{"formula": "Li₅O₉P₂V", "sg": "I4/mcm, No. 140", "xc": "MACE-MPA-0 (machine-learned potential)", "volume [Å³ per atom]": 10.4}
{"formula": "Fe₂MnNi₃", "sg": "Pmmm, No. 47", "case": "(100) in-plane biaxial strain of -2.4%", "xc": "MEAM (force field)", "volume [Å³ per atom]": 11.3}
{"formula": "SrAl2TiO6", "sg": "P4/mmm", "xc": "SCAN", "volume [Å³ per atom]": 9.8}
{"formula": "ordered Mg₀.₅Zn₀.₅Se", "sg": "Cm, No. 8", "xc": "PBE+D4", "volume [Å³ per atom]": 24.8}
{"formula": "ordered Hf₀.₇₅Ti₀.₂₅O₂", "sg": "Pmm2, No. 25", "xc": "r2SCAN+D3(BJ)", "volume [Å³ per atom]": 10.7}
{"formula": "Li₃AlN₂ (lithium aluminum nitride)", "sg": "I4₁/amd, No. 141", "xc": "PET-OMat-S+D3(BJ) (machine-learned potential)", "volume [Å³ per atom]": 9.4, "experimental value": "Li3AlN2 (Ia-3): volume 8.87 Å³/atom (diffraction)"}
{"formula": "ScHO2", "sg": "Cmc21", "case": "at 2 GPa", "xc": "rev-vdW-DF2", "volume [Å³ per atom]": 10.3}
{"formula": "hexagonal boron nitride", "xc": "r2SCAN+rVV10", "volume [Å³ per atom]": 8.8, "experimental value": "volume 9.04 Å³/atom (diffraction)"}
{"formula": "Al₈As₁₀GaIn", "sg": "Cm, No. 8", "xc": "DFT (PBE)", "volume [Å³ per atom]": 24.1}
{"formula": "Co₂MgS₂Sn₂", "sg": "C2/m, No. 12", "case": "(001) in-plane biaxial strain of -4.5%", "xc": "DFT (PBE)", "volume [Å³ per atom]": 16.9}
{"formula": "BaZnOS (barium zinc oxysulfide)", "sg": "Cmcm, No. 63", "xc": "PBEsol+U", "volume [Å³ per atom]": 18.9, "experimental value": "volume 19.47 Å³/atom (240 K, diffraction)"}
{"formula": "GeLaLiP₂", "sg": "Pmmm, No. 47", "xc": "PET-OMat-S (machine-learned potential)", "volume [Å³ per atom]": 19.4}
{"formula": "CaCdZn", "sg": "Ima2, No. 46", "case": "(001) in-plane biaxial strain of +3%", "xc": "DFT (PBE)", "volume [Å³ per atom]": 24.9}
{"formula": "O₆SnSr₂Ti", "sg": "I4/m, No. 87", "case": "uniaxial strain ε = +2% along [001]", "xc": "rigid-ion Morse (force field)", "volume [Å³ per atom]": 12.8}
{"formula": "CSeZn₃", "sg": "P3m1, No. 156", "xc": "MACE-MPA-0 (machine-learned potential)", "volume [Å³ per atom]": 15.7}
{"formula": "AgIn₂KS₄", "sg": "I4̄, No. 82", "xc": "DFT (PBE)", "volume [Å³ per atom]": 28.0}
{"formula": "Hg₄S₂SeTe", "sg": "P1, No. 1", "case": "Cm configuration, 46% heteroatomic pairs", "xc": "Stillinger-Weber (force field)", "volume [Å³ per atom]": 27.8}
{"formula": "Al₃O₈Sr₂V", "sg": "P2₁, No. 4", "xc": "PBE+U", "volume [Å³ per atom]": 14.7}
{"formula": "hcp Ni", "sg": "P63/mmc", "xc": "r2SCAN meta-GGA", "volume [Å³ per atom]": 10.6, "experimental value": "Ni (Fm-3m): volume 10.94 Å³/atom (293 K, diffraction)"}
{"formula": "GaInN2", "sg": "R3m", "xc": "DFT (PBE)", "volume [Å³ per atom]": 13.9}
{"formula": "Ge", "sg": "Ia-3", "case": "at 8 GPa", "xc": "DFT (PBEsol)", "volume [Å³ per atom]": 18.9, "experimental value": "Ge (Fd-3m) at ambient pressure: volume 22.63 Å³/atom (diffraction)"}
{"formula": "BaHf₂O₆Sr", "sg": "P4/mmm, No. 123", "case": "P4/mmm configuration, 67% heteroatomic pairs", "xc": "r2SCAN meta-GGA", "volume [Å³ per atom]": 14.1}
{"formula": "TiS (titanium(II) sulfide)", "sg": "P6₃/mmc, No. 194", "case": "uniaxial strain ε = +3% along [112̄0]", "xc": "SevenNet-0 (machine-learned potential)", "volume [Å³ per atom]": 15.1, "experimental value": "unstrained TiS (P63/mmc): volume 15.18 Å³/atom (diffraction)"}
{"formula": "NiPd", "sg": "Pm3̄m, No. 221", "case": "under 1.5 GPa", "xc": "MACE-MPA-0 (machine-learned potential)", "volume [Å³ per atom]": 13.2}